Within PBE+D3(BJ), CrVS4 in P2/m (-4.5% biaxial strain parallel to (001), zero out-of-plane strain) is found to have an avg. NN distance r_NN of 2.281 angstrom, a shortest bond length from V to its first coordination sphere of 2.290 angstrom and a maximum first-shell bond length around vanadium of 2.300 angstrom.

platinum (Pt) in Fm-3m (-0.5% (001) biaxial strain) was studied in GFN1-xTB (tight binding), where its ΔE vs. the undeformed cell equals 0.027 meV per atom and its avg. in-plane stress (+ = tension) equals -0.081 GPa.

HgZn3S4 in Pm was studied in r²SCAN+D3(BJ), where its calculated bandgap energy equals 1.6 eV.

Within PET-MAD-S 1.6 (machine-learned potential), ThCu2Pb2 in P4/nmm is found to have an E_form of -0.1 eV atom⁻¹.

Within rVV10, Hf2Si4C5 in R-3m is found to have a density of 6.677 g cm⁻³, an avg. NN distance r_NN of 2.002 angstrom, an a of 3.140 angstrom, a c lattice constant of 46.26 angstrom and a Hf-site bond length averaged over the 6 nearest neighbours of 2.375 angstrom.

Within r²SCAN+rVV10, Zr2TiN3 in P2/m (remark: doubtful: it includes the strain energy of another functional's geometry) is found to have an E_form of -2.0 eV atom⁻¹.

niobium phosphide (NbP) in I41md was studied in AM05, where its cell volume per atom equals 15 Å^3/atom.

Within r²SCAN, ZrVCN in P4/mmm (remark: doubtful) is found to have a cell volume per atom of 11 Å^3/atom.

Within LDA, MgZnO2 in R-3m (-4.5% biaxial strain parallel to (0001), zero out-of-plane strain) is found to have a calculated lowest direct bandgap of 3.524 eV. In the lab, MgZnO2 (alloy, P63mc) shows a band gap of 4.5 eV (film).

Within PBE, GaB2N2As in P3m1 is found to have a calculated bandgap energy of 0.0 eV.

Within r²SCAN, BNbO4 in I41/amd is found to have an a of 6.238 angstrom, a c lattice constant of 5.474 angstrom, a density of 5.229 g cm⁻³ and an avg. NN distance r_NN of 1.564 angstrom. Measurements on it find a = 6.214, c = 5.476 Å (zircon type) and a density of 5.27 g/cm³ (zircon type, X-ray density).

Within PBEsol, SiSn in R3m (remark: doubtful) is found to have a density of electronic states g(E) within roughly 0.2 eV on either side of the Fermi level of 0.102 states/eV per atom.

Within PET-MAD-S 1.6 (machine-learned potential), zirconium disulfide (ZrS2) in Pca21 is found to have an energy per atom referenced to the P21/c structure of 47.29 meV per atom.

ScBiTi2O6 in R3 was studied in r²SCAN, where its density of electronic states g(E) within roughly 0.2 eV on either side of the Fermi level equals 0.414 states/eV per atom, its spin polarization ratio near the Fermi energy equals 93.13 % and its maximum spin magnetic moment on a single atom equals 0.845 Bohr magnetons.

In6As5Sb in P3m1 (-3% (11-20) biaxial strain) was studied in PET-OMat-S (machine-learned potential), where its cell volume per atom equals 30 Å^3/atom.

Within PBE, BaVO2S in Pmm2 (+2.25% uniaxial deformation along [010]) is found to have a cell volume per atom of 18 Å^3/atom.